DFT results

tetragonal Pb2SbBr (P4/mmm) | PET-MAD-S 1.6 (machine-learned potential) | bulk modulus K 39 GPa
monoclinic MoPtS4 (P2/m), P = 2 GPa | r2SCAN+rVV10 | density of electronic states g(E) within roughly 0.2 eV on either side of the Fermi level 0.530 states/eV per atom
tetragonal AlInP2 (P-4m2) | PBEsol | low-frequency dielectric constant 12.2
orthorhombic NiPd5Ge3 (Amm2) | PBEsol | a-axis lattice constant 3.452 Å | unit cell dimension b 11.41 Å | cell parameter along the c axis 6.505 Å | volumetric mass density 10.48 g cm⁻³ | ⟨dNN⟩ 2.454 Å | distance from germanium to the closest atom in its first coordination shell 2.377 Å
rhombohedral NiPt (R-3m) | LDA | net magnetic moment μ 0.48 μB/atom; vs measured: Ni0.5Pt0.5 (alloy, Fm-3m): saturation moment per atom 0.22 μB (average moment per atom)
tetragonal SnMn6GeC2 (P4/mmm), under uniaxial strain of +2% in the [001] direction | SevenNet-0 (machine-learned potential) | strain-induced change in total energy 2.819 meV per atom | uniaxial tensile stress (negative in compression) 3.880 GPa
tetragonal Sn5CaBa4O15 (P4/mmm) | LAK (remark: doubtful: it includes the strain energy of another functional's geometry) | ΔEf -2.50 eV atom⁻¹
Ge4Si3C (Cm) | LDA | density of electronic states g(E) within roughly 0.2 eV on either side of the Fermi level 0.117 states/eV per atom
LiNbO3-type TiMgO3 (R3c) | PBE0 | calculated Eg (direct) 5.988 eV; vs measured: TiMgO3 (geikielite, R-3): band gap 3.7 eV
tetragonal MoWO6 (P4mm) | r²SCAN (remark: doubtful) | harmonic average of the effective mass of holes over crystal directions 1.606 m_0
trigonal VMoSSe3 (P3m1), (0001) in-plane biaxial strain of +1% | PBE+D3(BJ) | strain perpendicular to the (0001) plane -0.503 %
LiCoOSe (R3m) | PET-OMat-S (machine-learned potential) | mean atomic volume 12.6 Å³/atom